Calculated properties

formula, symmetry, system, method, remark, highest Γ-point phonon frequency [cm⁻¹], expt.
Ag-Au-Sn compound AgAuSn₈, "C222, no. 21", +1% biaxial strain parallel to (100), GGA-PBEsol, without LO-TO splitting, 144, -
PbCdSn₂S₄ (lead cadmium tin sulfide), "P2/m, no. 10", -, GGA-PBEsol, without LO-TO splitting, 244, -
Y-Pt-Al compound YPt₂Al₃, "P6/mmm, no. 191", -, GGA-PBEsol, without LO-TO splitting, 472, -
lithium tetraiodoaluminate (LiAlI₄), "I4̄, no. 82", -1.5% biaxial strain parallel to (100), r²SCAN, without LO-TO splitting, 338, -
cesium silver bismuth bromide double perovskite, -, -, GGA-PBEsol, without LO-TO splitting, 175, "highest zone-centre phonon = 177 cm⁻¹ (by Raman spectroscopy, on a single crystal)"
Ba3 F3 N1, "P2₁/m, no. 11", -, PET-MAD-S 1.6 (machine-learned potential), without LO-TO splitting, 360, -
hexagonal magnesium boron nitride, -, +0.75% biaxial strain parallel to (0001), PET-MAD-S 1.6 (machine-learned potential), without LO-TO splitting, 1786, -
TaRuCoAl, P4mm, -, PET-OMat-S (machine-learned potential), without LO-TO splitting, 358, -
CdSnSe₂ (cadmium tin selenide), "P4/mmm, no. 123", -, GGA-PBEsol, without LO-TO splitting, 130, -
As1 Ba1 Br1 Mg1, "P4/nmm, no. 129", -2% biaxial strain parallel to (110), PET-OMAD-S (machine-learned potential), without LO-TO splitting, 272, -
H1 N1 Sr1, "Cmcm, no. 63", -, GGA-PBEsol, without LO-TO splitting, 3207, -
LiCu3TiSe4, P-43m, -, PET-MAD-S 1.6 (machine-learned potential), without LO-TO splitting, 342, -
calcium pyroantimonate (Ca₂Sb₂O₇), "P1̄, no. 2", -, GGA-PBEsol, without LO-TO splitting, 766, -
Sr-Mg-Sc compound SrMg₄Sc, "F4̄3m, no. 216", +2.4% [110] uniaxial strain, PET-OMat-S (machine-learned potential), without LO-TO splitting, 305, -
InAl5N4Sb2, R3, -, PET-OMat-S (machine-learned potential), without LO-TO splitting, 776, -
Al1 K1 O4 Si1, "I4̄, no. 82", -, GGA-PBEsol, without LO-TO splitting, 1003, -